Compound, Symmetry, System, Functional, Remark, Result, lab value
CaTiF6, Fm-3m, -, GLLB-SC, doubtful, average electron effective mass 3.35 m₀, -
CuFeSi, Cmcm, under 16 GPa, DFT-LDA, -, "near-Fermi-level density of states (DOS, window half-width ≈ 0.4 eV) 0.583 states/eV per atom; maximum site-projected spin moment 0.993 μB", -
CaSe5Sn4, R-3m, sheared by +3.6% between the [0001] and [11-20] axes, HSE06 hybrid DFT, -, calculated smallest direct gap 0.216 eV; E_strained − E_unstrained 4.704 meV per atom; σ_shear 1.640 GPa, -
CdGeRb2Te4, I-42m, -, MACE-MPA-0 (machine-learned potential), -, GH 3.47 GPa; Hill-averaged Young's modulus 9.55 GPa; elastic modulus C11 17.04 GPa; elastic modulus C12 9.94 GPa; elastic modulus C13 4.41 GPa; elastic modulus C33 48.80 GPa, -
Cd2Mg2Te5Zn, Cm, -, MACE-MPA-0 (machine-learned potential), -, atomic volume 34.4 Å³ per atom, -
PtFe6Ni7, P4/mmm, at 4.5 GPa, BEEF-vdW, -, DOS spin polarization near EF -47.85 %; maximum site-projected spin moment 2.672 μB, -
C4Cl6, C2/m, under 1.5 GPa, HSE06+D3, -, atomic volume 21.5 Å³ per atom, -
CoFe4Si2, R-3m, -, DFT (PBEsol), -, total magnetic moment per atom 1.12 μ_B/atom, -
lead metasilicate, Pmmn, -, r2SCAN+rVV10, -, median photon energy hν for optical transitions 7.735 eV, -
Ag3OPSe3, Cm, -, MACE-MPA-0 (machine-learned potential), -, atomic volume 23.8 Å³ per atom, -
Nb2ReS8W, Amm2, -, r2SCAN+rVV10, -, atomic volume 18.4 Å³ per atom, -
Be2F5K, C2, "uniaxial [001] strain of +1%, laterally clamped", HSE06 hybrid DFT, -, calculated VBM–CBM gap 9.44 eV, -
LaYGeN2O2, P3m1, -, HSE06 hybrid DFT, -, calculated VBM–CBM gap 2.74 eV, -
Pd4TaW, P4/mmm, -, EAM (force field), doubtful: it relaxed to a cell whose proportions differ from the given one's by over 8%, elastic modulus C11 262.0 GPa; elastic modulus C12 71.06 GPa; elastic modulus C13 128.8 GPa; elastic modulus C33 185.9 GPa; elastic modulus C44 49.91 GPa, -
H8SnSr2, C2/m, -, revTPSS, -, atomic volume 14.6 Å³ per atom, -
V10Ru, C2/m, -, DFT (PBEsol), -, elastic Debye temperature θD 383.1 K, -
NiPdS4Sr2, C2/m, -, r2SCAN meta-GGA, doubtful: the gap is so narrow that the bands may be inverted, average electron effective mass 0.70 m₀, -
molybdenum trioxide-II, P21/m, -, vdW-DF-C09, -, calculated VBM–CBM gap 1.54 eV, "MoO3 (Pnma): band gap = 2.8 eV (powder, diffuse reflectance)"
Br2GeI, C2/m, -, PET-OMAD-S+D3(BJ) (machine-learned potential), -, formation energy per atom -0.73 eV/atom, -
AgBaBiSr, F-43m, (111)-plane biaxial strain: -1%, PET-OMAD-S (machine-learned potential), -, E_strained − E_unstrained 1.207 meV per atom; mean in-plane stress (negative in compression) -0.575 GPa, -
barium copper sulfur fluoride, P4/nmm, -, DFT (PBEsol), -, static dielectric constant 13.8, -
NiY2Zn, P21/m, -, mBEEF, -, "near-Fermi-level density of states (DOS, window half-width ≈ 0.2 eV) 0.853 states/eV per atom", -
AsLa4Te3, Cmmm, -, r2SCAN+SOC, -, "near-Fermi-level density of states (DOS, window half-width ≈ 0.2 eV) 0.500 states/eV per atom", -
Al3Fe2Pt, P4/mmm, -1% axial strain in the [100] direction, DFT-LDA, -, total magnetic moment per atom 0.08 μ_B/atom, -
CdCs4H2Sb2Zn, Pm, -0.5% axial strain in the [001] direction, r2SCAN meta-GGA, doubtful, harmonic average of the effective mass of holes over crystal directions 0.412 m₀, -
CuPd2Sn4, R-3m, (11-20)-plane biaxial strain: +1%, HSE06 hybrid DFT, -, calculated VBM–CBM gap 0.00 eV, -
SeSnTe, I212121, -, optB88-vdW, doubtful: it relaxed to a cell whose proportions differ from the given one's by over 8%, atomic volume 34.8 Å³ per atom, -
Ag6Al5Ti, Cmmm, -, EAM (force field), -, atomic volume 16.9 Å³ per atom, -
URhSn5, P4/mmm, -, PET-OMat-S (machine-learned potential), -, elastic modulus C44 16.02 GPa; ν (Hill average) 0.357; polycrystalline longitudinal elastic wave velocity vl 3.244 km/s; isotropic aggregate VS 1.531 km/s; elastic Debye temperature θD 178.2 K, -
CoRh8, I4/mmm, under 4 GPa, SevenNet-l3i5 (machine-learned potential), -, atomic volume 13.7 Å³ per atom, -
In4Pd2Sc3, P-6, -, LAK, doubtful: it includes the strain energy of another functional's geometry, formation energy per atom -0.61 eV/atom, -
Mo2NbSe4Te2, P-6m2, "uniaxial [11-20] strain of +1.6%, laterally clamped", HSE06+D3(BJ), -, calculated VBM–CBM gap 0.00 eV, -